First-principles data

r²SCAN predicts that OsRhAl2 (space group I4/mmm) has an E_f of -0.83 eV/atom.

r2SCAN+U+rVV10 predicts that CaMnF5 (calcium manganese fluoride) (space group C2/c) has a largest altermagnetic splitting between spin-up and spin-down bands of 0.01 eV, an average altermagnetic (AM) splitting of opposite-spin bands of 0.004 eV and an energy gain of the most stable altermagnetic configuration over the lowest non-altermagnetic one of 0.0 meV per magnetic atom.

r²SCAN predicts that Cs2CaTe2 (cesium calcium telluride) (space group Ibam) has a total magnetic moment per atom of 0.00 μB per atom.

r2SCAN+U gives Cs4Fe3F10 (cesium iron fluoride) (space group Cmce) a crystallographic density D_x of 4.58 g cm⁻³ and a decomposition energy ΔE_d (compound minus competing phases) of 8 meV atom⁻¹.

r2SCAN+rVV10 predicts that Rb2P3 (rubidium phosphide) (space group Fmmm) has a total magnetic moment per atom of 0.00 μB per atom.

r²SCAN gives Na2CdS2 (sodium cadmium sulfide) (space group P-4m2) an average volume per atom of 25.5 Å3/atom.

r²SCAN predicts that YNiPt (space group P63/mmc) has an E_f of -0.82 eV/atom.

r2SCAN+rVV10 gives Mn3Rh4Bi (space group Im-3m) a crystallographic density D_x of 10.80 g cm⁻³, a decomposition energy ΔE_d (compound minus competing phases) of 29 meV atom⁻¹, a crystal binding energy relative to isolated atoms of 4.87 eV/atom and a Fermi-level density of states of 0.19 per eV per atom.

r2SCAN+D4 predicts that I6BrCl (space group P1) has a crystallographic density D_x of 4.54 g cm⁻³ and a decomposition energy ΔE_d (compound minus competing phases) of 38 meV atom⁻¹.

r²SCAN predicts that Lu2Mo2C3 (space group C2/m) has a calculated band gap E_g of 0.00 eV.

r2SCAN+U+rVV10 predicts that delafossite AgFeO2 (space group R-3m) has a largest atom-resolved magnetic moment of 3.99 Bohr magnetons and a magnetization of 0.00 T.

r2SCAN+rVV10 predicts that Pd2HgSb2 (palladium mercury antimonide) (space group P21/m) has a crystallographic density D_x of 10.10 g cm⁻³, a decomposition energy ΔE_d (compound minus competing phases) of 27 meV atom⁻¹, a crystal binding energy relative to isolated atoms of 3.36 eV/atom and a Fermi-level density of states of 0.39 per eV per atom.

r²SCAN predicts that ScCoAl5 (space group P4/mmm) has a shear elastic modulus of 81 GPa and a Young's modulus E of 195 GPa.

r²SCAN predicts that the Tl-Pb-Bi compound TlPb2Bi (space group I-4m2) has an E_f of 0.01 eV/atom.

PBEsol predicts that LiAuO2 (lithium gold oxide) (space group C2/m) has a total magnetic moment per atom of 0.00 μB per atom.

DD-r2SCANH with spin-orbit coupling gives LiAg3Ti2O6 (lithium silver titanium oxide) (space group C2/m) a minimum direct energy gap less the fundamental gap with the dielectric-dependent hybrid DD-r²SCANH of 0.06 eV.

PBE gives SrYb2F6 (strontium ytterbium fluoride) (space group P-3m1) a total magnetic moment per atom of 0.00 μB per atom.

PBE predicts that β-Fe2O(PO4) (space group I41/amd) has an average volume per atom of 11.5 Å3/atom. Measurements on Fe2O(PO4) (I41/amd) find a volume of 11.08 Å³/atom (293 K, diffraction).

LDA gives the Np-Rh-Sn compound NpRh2Sn (space group Fm-3m) (compare: elements) a LDA equilibrium volume of 17.51 Å3/atom, an E_f (LDA) of -0.182 eV/atom and a largest magnetic moment on any atom from DFT-LDA of 2.85 Bohr magnetons.

HSE06 predicts that MgS2O6 (space group P21/c) has a calculated band gap E_g of 7.39 eV.

r2SCAN+rVV10 gives BaSb2O4 (space group C2221) an E_f of -1.97 eV/atom.

r²SCAN gives BaNi2As4 (barium nickel arsenide) (space group I4/mmm) a total magnetic moment per atom of 0.00 μB per atom.

r2SCAN, of the electrons alone, at long wavelengths gives AlSbO3 (space group R-3) a refractive index of 1.912 and a Δn of 0.071.

r²SCAN predicts that ScBe2C2 (scandium beryllium carbide) (space group P-3m1) has an E_f of -0.33 eV/atom.

HSE06 gives ordered LiSr0.5Ca0.5H3 (space group R32) a calculated direct band gap of 3.01 eV.

PBE gives KLi2BSe3 (space group P21/m) an average volume per atom of 28.7 Å3/atom.

r²SCAN gives the Li-Pd compound Li13Pd3 (space group P4/mmm) an E_f of -0.20 eV/atom.

rev-vdW-DF2 predicts that Rb3BO3 (space group P-62m) has an E_f of -1.70 eV/atom.

r²SCAN gives ordered Li4Sn0.5Si0.5 (space group I41/a) a crystallographic density D_x of 2.00 g cm⁻³, a decomposition energy ΔE_d (compound minus competing phases) of 26 meV atom⁻¹, a crystal binding energy relative to isolated atoms of 2.35 eV/atom and a Fermi-level density of states of 0.13 per eV per atom.

r2SCAN+U predicts that CuNi7Mn2O10 (copper nickel manganese oxide) (space group C2/m) has a largest atom-resolved magnetic moment of 4.09 Bohr magnetons, a magnetization of 0.43 T and a min(E_non-FM) − E_FM of -77 meV per magnetic atom.

r2SCAN+rVV10 gives KCuF4 (space group C2/c) a crystallographic density D_x of 3.74 g cm⁻³, a decomposition energy ΔE_d (compound minus competing phases) of -13 meV atom⁻¹ and a crystal binding energy relative to isolated atoms of 3.66 eV/atom.

r²SCAN gives LiSrSb (lithium strontium antimonide) (space group Pnma) an average volume per atom of 27.5 Å3/atom. When LiSrSb (Pnma) is measured, the volume is 27.29 Å³/atom (diffraction).